Formula & Space group & observed & Method & Theoretical energy gap [eV] \\
\hline
Sc4Sb3Se & Cmmm & - & r2SCAN+rVV10 & 0.00 \\
h-ditungsten trinitride & - & - & HSE06 & 0.00 \\
Gd1 La2 O3 & P-3m1, trigonal & - & HSE06 & 0.00 \\
Fe4 Si7 Ti4 & I4/mmm, tetragonal & - & r2SCAN & 0.00 \\
Bi2PdO4 & P4/ncc & - & HSE06 & 1.46 \\
Sr3Ir2Sn2 & Pbcm & - & HSE06 & 0.00 \\
B4 Co19 Si8 & C2, monoclinic & - & r2SCAN & 0.00 \\
ordered Mg$_{0.25}$Cd$_{0.75}$O & P-43m, cubic & - & HSE06 & 1.83 \\
Y5Hf3N8 & R-3m & - & PBEsol & 0.00 \\
Cu4 Li1 Zn8 & I4/mmm, tetragonal & - & r2SCAN+rVV10 & 0.00 \\
H1 O7 P2 Tl1 & P2$_1$/c, monoclinic & - & HSE06 & 4.25 \\
Bi1 In1 O8 Ta2 & P2/c, monoclinic & - & HSE06 & 4.46 \\
TiSn2 & Fddd & - & r2SCAN & 0.00 \\
Be17 Mg2 & R-3m, rhombohedral & - & r2SCAN+rVV10 & 0.00 \\
wurtzite mercury selenide & - & HgSe (F-43m): band gap = 0.0 eV (zero-gap material) & HSE06+D3 & 0.00 \\
Ba1 Gd2 Mg1 O5 & P4/mbm, tetragonal & - & r2SCAN & 3.06 \\
Mg2Pd5Pt4 & P-1 & - & revTPSS & 0.00 \\
Be1 Cd3 Se4 & I-42m, tetragonal & - & G0W0 with spin-orbit coupling & 2.22 \\
MgV$_2$O$_6$ (magnesium metavanadate) & Pnma, orthorhombic & - & HSE06 & 3.48 \\
Hf6 Ir1 Mo11 O48 & Cm, monoclinic & - & HSE06 & 1.98 \\
ZrGe2O6 & C2/c & - & G0W0 with spin-orbit coupling & 7.08 \\
Cs3 N3 Re1 & P2$_1$/c, monoclinic & - & HSE06 & 2.18 \\
Al2 As4 Sr3 & C2/c, monoclinic & - & HSE06 & 1.80 \\
ScNi3Ge2 & C2/m & - & r2SCAN & 0.00 \\
Ag8 B8 Hg1 O32 Zn15 & I-4, tetragonal & - & r2SCANh & 1.67 \\
BiS2 & C2/m & band gap = 1.1 eV (monoclinic high-pressure phase, powder, UV-Vis-NIR spectroscopy) & vdW-DF3-opt2 & 0.96 \\
Ba1 In2 & Imma, orthorhombic & - & r2SCAN+rVV10 & 0.00 \\
Ag1 O3 Te1 & P2$_1$/m, monoclinic & - & r2SCAN+rVV10 & 1.72 \\
O16 P3 V1 Zn6 & P1, triclinic & - & r2SCAN & 3.80 \\
Sc3CrO6 & R-3 & - & HSE06 & 5.02 \\
Na2PbI4 & Cmmm & - & HSE06 & 3.57 \\
Ba(O$_2$)$_2$ (barium superoxide) & P-1, triclinic & - & HSE06 & 2.37 \\